{"compound": "La2Ir2O7", "space_group": "Fd-3m", "method": "DFT-r2SCAN", "volume per atom [Å^3/atom]": 13}
{"compound": "monoclinic RbCO2F", "space_group": "P21/c, monoclinic", "method": "DFT-r2SCAN", "volume per atom [Å^3/atom]": 18}
{"compound": "tetragonal MgAl2", "space_group": "I41/amd, tetragonal", "method": "DFT-r2SCAN", "volume per atom [Å^3/atom]": 18}
{"compound": "Nb4AlC3", "space_group": "P63/mmc", "method": "DFT-r2SCAN", "volume per atom [Å^3/atom]": 13}
{"compound": "triclinic cupric chromate (CuCrO4)", "space_group": "P-1, triclinic", "method": "r2SCAN+U", "volume per atom [Å^3/atom]": 12}
{"compound": "tetragonal Fe3Pt4Al", "space_group": "P4/mmm, tetragonal", "method": "DFT-r2SCAN", "volume per atom [Å^3/atom]": 14}
{"compound": "hexagonal ZrCoSn", "space_group": "P-62m, hexagonal", "method": "DFT-r2SCAN", "volume per atom [Å^3/atom]": 18, "experiment": "volume 17.48 Å³/atom (diffraction)"}
{"compound": "orthorhombic HgSbP", "space_group": "I212121, orthorhombic", "method": "DFT-r2SCAN", "volume per atom [Å^3/atom]": 27}
{"compound": "cubic Zn3MnSe4", "space_group": "P-43m, cubic", "method": "DFT-r2SCAN", "volume per atom [Å^3/atom]": 23}
{"compound": "orthorhombic Ba2LuInO5", "space_group": "Ima2, orthorhombic", "system": "NSP calculation", "method": "r2SCAN+U", "volume per atom [Å^3/atom]": 18}
{"compound": "monoclinic Fe13Co2", "space_group": "C2/m, monoclinic", "method": "DFT-r2SCAN", "volume per atom [Å^3/atom]": 12}
{"compound": "rhombohedral ZnAlSbTe", "space_group": "R3m, rhombohedral", "method": "r2SCAN+rVV10", "volume per atom [Å^3/atom]": 29}